Simulation summary

YTl2BiSeS3 in Pm by r2SCAN -> mean electronic relative permittivity 9.142, long-wavelength refractive index (mean over directions) 3.023
LaZnSi in P63/mmc by HSE06 -> formation energy -0.72 eV/atom
NaLiBe₂Sb₂ in P3̄m1, trigonal by MACE-MPA-0 (machine-learned potential) -> formation energy -0.19 eV/atom
CdSiF6 in R-3 by HSE06 -> calculated band gap 7.48 eV
MgIn₂ZnF₆ in Fm3̄m, cubic by SevenNet-l3i5 (machine-learned potential) -> volume 14.5 Å³/atom
Zr₂NiGe in P2₁/m, monoclinic by SevenNet-0 (machine-learned potential) (remark: doubtful: it relaxed to a cell whose proportions differ from the given one's by over 8%) -> shear modulus (Hill average) 25.65 GPa, Young's modulus (Hill average) 72.22 GPa, Poisson's ratio (Hill average) 0.407, longitudinal speed of sound in a polycrystal 4.781 km/s, transverse speed of sound in a polycrystal 1.889 km/s, elastic Debye temperature 242.6 K
K₂HOCl in P2₁/m, monoclinic, uniaxial strain ε = +2% along [001] by r²SCAN+D4 -> static dielectric constant 5.8
MoPt2-type VNi₂, uniaxial strain ε = +3% along [001] by r2SCAN -> lattice constant a 2.519 Å, lattice constant b 3.448 Å, lattice constant c 7.763 Å, density 8.292 g/cm³, mean distance to the nearest neighbour 2.496 Å, shortest distance from Ni to its first shell of neighbours 2.496 Å [measured: VNi2 (Immm): a = 2.559, b = 3.549, c = 7.641 Å (diffraction, on the paper's own axes)]
FeTaF6 in Fm-3m by HLE17 -> density of states within about 0.2 eV of the Fermi level 0.753 states/eV per atom, spin polarisation near the Fermi level -100 %, largest spin moment on one atom 3.581 μB
Sn₄PbGeSi₂ in I4̄, tetragonal by PET-OMat-S (machine-learned potential) -> transverse speed of sound in a polycrystal 2.194 km/s, elastic Debye temperature 230.3 K
Mo₃AsP₂ in P6̄m2, hexagonal by HSE06 -> lowest optical phonon at the zone centre (negative if imaginary) 148.4 cm⁻¹
In₅NP₂As₂ in R3m, rhombohedral, (0001) in-plane biaxial strain of -2.4% by r2SCAN -> energy relative to the unstrained cell 12.59 meV/atom, mean in-plane stress, positive in tension -3.516 GPa
RuIn3 in P42/mnm by PBEsol+DMFT -> largest lasting moment of a d shell in the paramagnet 0.029 μB, largest instantaneous moment of a d shell 1.449 μB
NaAgCdSiO₄ in I4̄, tetragonal by PBEsol -> lowest optical phonon at the zone centre (negative if imaginary) 42.52 cm⁻¹
Sc3NbO in Pm-3m by r2SCAN -> lattice constant a 4.426 Å, density 4.669 g/cm³, mean distance to the nearest neighbour 2.396 Å
BaCaMo₂N₂ in P4̄m2, tetragonal by r2SCAN -> density of states within about 0.2 eV of the Fermi level 0.351 states/eV per atom, Drude plasma energy (mean over directions) 3.707 eV, Drude plasma energy (in the basal plane) 4.309 eV, resistivity times mean free path, ρλ (mean over directions) 19.47 10⁻¹⁶ Ω m², resistivity times mean free path, ρλ (in the basal plane) 14.26 10⁻¹⁶ Ω m²